DFT results

According to HSE06 hybrid DFT, K₂MgHfSe₄ (#13) has a computed band gap of 2.5 eV. At the r2SCAN+rVV10 level, BiOF (#62) shows a computed band gap of 3.9 eV. When BiOF (P4/nmm) is measured, the band gap is 3.4 eV. According to HSE06 hybrid DFT, K₂AsO₂(N₃) (#40) has a computed band gap of 4.3 eV. At the HSE06 hybrid DFT level, K₂W₃Mo₃Se₆ (#174) shows a computed band gap of 0.6 eV. At the r2SCAN meta-GGA level, Fe₃TiTe₄ (#215) shows a computed band gap of 0.1 eV. According to HSE06 hybrid DFT, LuCrO₃ (#62) has a computed band gap of 4.5 eV. At the r2SCAN meta-GGA level, VF₄ (#14) shows a computed band gap of 1.5 eV. According to r2SCAN+U, CuVF8 (P-1) has a computed band gap of 1.0 eV. According to r2SCAN meta-GGA, NbPdP (#62) has a computed band gap of 0.0 eV. According to HSE06 hybrid DFT, Rb₃K₃Ag₂O₂ (#166) has a computed band gap of 1.2 eV. At the HSE06 hybrid DFT level, VBr2 (P-3m1) shows a computed band gap of 4.0 eV. At the DD-RSH-CAM with spin-orbit coupling level, Zn₃In₂S₆ (#156) shows a computed band gap of 1.1 eV. Experimentally, Zn3In2S6 (P3m1) has a band gap of 2.8 eV (optical absorption). At the HSE06 hybrid DFT level, CoCN₂ (#194) shows a computed band gap of 3.2 eV. According to DD-r2SCANH with spin-orbit coupling, CsHfF5 (Pnma) has a computed band gap of 12.9 eV. According to r2SCAN meta-GGA, ScRh₃B₂ (#191) has a computed band gap of 0.0 eV. According to HSE06 hybrid DFT, BaCu₂Te₂ (#62) has a computed band gap of 1.2 eV. According to DD-r2SCANH with spin-orbit coupling, Cs₂NiTe₂ (#71) has a computed band gap of 1.8 eV. At the r2SCAN meta-GGA level, Li₂PrZn₄ (#139) (remark: 4f levels left out) shows a computed band gap of 0.0 eV. At the HSE06 hybrid DFT level, La₄MgO₄Te₃ (#166) shows a computed band gap of 2.1 eV. At the DD-RSH-CAM with spin-orbit coupling level, pyrite-type MgTe2 (Pa-3) shows a computed band gap of 1.9 eV. At the r2SCAN meta-GGA level, ScAgSn (#216) shows a computed band gap of 0.5 eV. According to HSE06 hybrid DFT, La(AsF₆)F₂ (#15) has a computed band gap of 7.5 eV. According to DD-r2SCANH with spin-orbit coupling, La(CN₂)Cl (#62) has a computed band gap of 5.5 eV. According to DFT (PBE), zircon-type DyCrO₄ (remark: 4f levels left out) has a computed band gap of 0.0 eV.